DFT (r2SCAN) run on Hf2Co7 in Fmmm finished: volume = 12.8 Å³ per atom
DFT (r2SCAN) run on CaPt3Si in P4mm finished: volume = 17.9 Å³ per atom
r2SCAN+rVV10 run on Sn4O3F2 in R3, No. 146 finished: volume = 17.6 Å³ per atom
DFT (r2SCAN) run on Ti3O4F in Immm, No. 71 finished: volume = 10.7 Å³ per atom
DFT (r2SCAN) run on Li2Ca8O9 in R-3m finished: volume = 12.9 Å³ per atom
DFT (r2SCAN) run on Ba3ScN3 in Cmce, No. 64 finished: volume = 20.8 Å³ per atom
DFT (r2SCAN) run on TiV4GeB2 in I4/mcm, No. 140 finished: volume = 11.9 Å³ per atom
DFT (r2SCAN) run on Si16BC14N in Pmm2 finished: volume = 10.4 Å³ per atom
DFT (r2SCAN) run on Sr2Ca2Dy2NiAl2O11 in C2/m, No. 12 finished: volume = 12.1 Å³ per atom
DFT (r2SCAN) run on Lu2PdSi3 in C2221 finished: volume = 18.5 Å³ per atom
DFT (r2SCAN) run on HfZr3O8 in I-42m, No. 121 finished: volume = 11.2 Å³ per atom
DFT (r2SCAN) run on Ca4MgAl10C10 in P-3m1, No. 164 finished: volume = 12.6 Å³ per atom
hybrid DFT (HSE06) run on calcium ferrite-type NaAlGeO4 finished: volume = 9.4 Å³ per atom
DFT (r2SCAN) run on Y3RuO6 in R-3 finished: volume = 13.0 Å³ per atom
DFT (r2SCAN) run on Mg4AuGaSi in P4/mmm finished: volume = 19.3 Å³ per atom
hybrid DFT (HSE06) run on beta-NaFeO2-type lithium gallium sulfide finished: volume = 20.1 Å³ per atom [measured: volume = 19.90 Å³/atom (diffraction)]
DFT (r2SCAN) run on Sc5Ga2Al13 in P4/m finished: volume = 17.0 Å³ per atom
DFT (r2SCAN) run on AlSnPO6 in P312 finished: volume = 9.2 Å³ per atom
hybrid DFT (HSE06) run on Na2CuVO4 in Pmn21, No. 31 finished: volume = 13.6 Å³ per atom
DFT-PBEsol run on Ti8NbGa2SbH3 in P4/mmm, No. 123 finished: volume = 13.3 Å³ per atom
DFT (r2SCAN) run on TlAl3Te5 in P21 finished: volume = 34.6 Å³ per atom
r2SCAN+rVV10 run on BaIn2P2 in R-3m, No. 166 finished: volume = 27.8 Å³ per atom [measured: BaIn2P2 (P21/m): volume = 26.92 Å³/atom (90 K, diffraction)]
DFT (r2SCAN) run on Ge3SiO8 in P-421m, No. 113 finished: volume = 9.0 Å³ per atom
revTPSS run on NbV2 in Fd-3m, No. 227 finished: volume = 14.9 Å³ per atom
DFT (r2SCAN) run on YMg2 in Fd-3m, No. 227 finished: volume = 26.0 Å³ per atom [measured: YMg2 (P63/mmc): volume = 25.65 Å³/atom (diffraction)]
r2SCAN+rVV10 run on HfSn2S4 in Pnma, No. 62 finished: volume = 23.7 Å³ per atom
DFT (r2SCAN) run on Na9Cr5O10 in P-3m1, No. 164 finished: volume = 12.8 Å³ per atom
HSE06+D3 run on Cu2ZnTiTe4 in P-42m, No. 111 finished: volume = 25.5 Å³ per atom
hybrid DFT (HSE06) run on tellurium dioxide (TeO2) in Pbcn, No. 60 finished: volume = 16.8 Å³ per atom [measured: TeO2 (P41212): volume = 14.66 Å³/atom (diffraction)]
r2SCAN+rVV10 run on PtSn3Se4S4 in P-3m1, No. 164 finished: volume = 23.6 Å³ per atom
r2SCAN+D4 run on AuSb4Te7 in P-3m1 finished: volume = 31.2 Å³ per atom
r2SCAN+D4 run on brannerite-type cadmium metavanadate in C2/m, No. 12 finished: volume = 11.8 Å³ per atom [measured: volume = 12.01 Å³/atom (diffraction)]